Calculated properties

compound, symmetry, experiment, method, atomic volume [A^3/atom]
As3 Sr1, C2/m, -, MACE-MPA-0 (machine-learned potential), 26
Ag1 In1 S2, R3m, Ag1 In1 S2 (R-3m): volume 19.76 Å³/atom (diffraction), PET-OMat-S (machine-learned potential), 25
Ge3 S1 Se2 Y6, C2/m, -, r²SCAN, 25
Cu2 S2 Se2 Ti1 Zn1, Fmm2, -, B3LYP, 22